Simulation summary

When HfVN₂ [P6̄m2, No. 187] is calculated with PBE, the volume is 10 Å3/atom.
We ran PW91 on Hg₂Mg₃S₄Se [R3m, No. 160] ((0001) in-plane biaxial strain of -2%) and found that its volume is 25 Å3/atom.
We ran GFN1-xTB (tight binding) on NbMoSe₄ [P6̄m2, No. 187] and found that its volume is 19 Å3/atom.
We ran PBEsol on PdNi₃Ge₄ [Pm, No. 6] ((010) in-plane biaxial strain of -0.8%) and found that its volume is 14 Å3/atom.
We ran LDA on GeSiCSn [Cm, No. 8] (at 5 gigapascals) and found that its volume is 17 Å3/atom.
When zinc-blende NiO [F-43m] is calculated with PBE, the volume is 11 Å3/atom. In experiments on NiO (Fm-3m), the volume is 9.08 Å³/atom (diffraction).
When PtPdSi [F4̄3m, No. 216] ((001) in-plane biaxial strain of +3%) is calculated with PBE, the volume is 16 Å3/atom.
We ran PBEsol on A15 Cr₃Ir (+0.8% [110] uniaxial strain) and found that its volume is 12 Å3/atom. Experiment gives unstrained Cr3Ir (Pm-3n) a volume of 12.85 Å³/atom (diffraction).
When hexagonal NiSe (at 2.5 gigapascals) is calculated with PBEsol, the volume is 14 Å3/atom. Experiment gives NiSe (P63/mmc) at ambient pressure a volume of 15.51 Å³/atom (diffraction).
When PdZnPb8 [C222] (+1.6% biaxial strain in the (010) plane) is calculated with PBEsol, the volume is 28 Å3/atom.
We ran PBE+D3(BJ) on In₃GaSe₄ [P3m1, No. 156] ((0001) in-plane biaxial strain of -2%) and found that its volume is 27 Å3/atom.
When K₄CoGe₂O₇ [P1̄, No. 2] is calculated with PBE+U, the volume is 19 Å3/atom.
When Mn₂FeTe₃ [R3̄c, No. 167] is calculated with CHGNet 0.3.0 (machine-learned potential), the volume is 21 Å3/atom.
When rock-salt NaH ((001) in-plane biaxial strain of +0.5%) is calculated with LDA, the volume is 13 Å3/atom. Experimentally, unstrained NaH (Fm-3m) has a volume of 14.53 Å³/atom (diffraction).
When Sc₂S₃ [C2/m, No. 12] (+1% [010] uniaxial strain) is calculated with PBE, the volume is 22 Å3/atom.
We ran r2SCAN on BaBi₂ [Cmcm, No. 63] and found that its volume is 38 Å3/atom.
We ran PBEsol on Co₄N [Pm3̄m, No. 221] and found that its volume is 10 Å3/atom.
We ran MACE-MPA-0+D3(BJ) (machine-learned potential) on Mg₂GeSiO₆ [R3, No. 146] ((0001) in-plane biaxial strain of -1.2%) and found that its volume is 9 Å3/atom.
We ran MACE-MPA-0 (machine-learned potential) on K₂TaNbO₆ [Fm3̄m, No. 225] and found that its volume is 13 Å3/atom.
We ran PBE on TiVSi4 [F222] and found that its volume is 13 Å3/atom.
When In₅AlPSb₅ [Cm, No. 8] is calculated with MACE-MPA-0 (machine-learned potential), the volume is 33 Å3/atom.
We ran PBE on ZrO₂ [P4₂/nmc, No. 137] and found that its volume is 12 Å3/atom. In the lab, it shows a volume of 11.13 Å³/atom (diffraction).
We ran PET-OMat-S (machine-learned potential) on FePtNi [P3m1, No. 156] ((0001) in-plane biaxial strain of -1%) and found that its volume is 13 Å3/atom.
We ran MACE-MPA-0 (machine-learned potential) on Li₃As [P6₃/mmc, No. 194] and found that its volume is 16 Å3/atom. As measured, it has a volume of 16.27 Å³/atom (diffraction).
We ran RPBE on diamond cubic Si [Fd-3m] and found that its volume is 21 Å3/atom. Experimentally, it has a volume of 20.02 Å³/atom (diffraction).
When YGaO₃ [R32, No. 155] (ordering with R32 symmetry, 71% of pairs unlike) is calculated with r2SCAN, the volume is 12 Å3/atom.
We ran PBEsol on TiTa₂NbC₄ [Cm, No. 8] ((010) in-plane biaxial strain of -1.5%) and found that its volume is 11 Å3/atom.
We ran PBE+D3(BJ) on WMoN₂Cl₂ [P6̄m2, No. 187] and found that its volume is 14 Å3/atom.
We ran PBEsol on Ta₂V₂CN₃ [C2/m, No. 12] and found that its volume is 10 Å3/atom.
When InGa₅As₅Sb [P3m1, No. 156] ((0001) in-plane biaxial strain of +2.4%) is calculated with SevenNet-l3i5 (machine-learned potential), the volume is 27 Å3/atom.
When CdMnZnTe₃ [Imm2, No. 44] is calculated with LDA, the volume is 30 Å3/atom.
We ran r2SCAN on gray Se and found that its volume is 29 Å3/atom. Experiment gives it a volume of 27.10 Å³/atom (diffraction).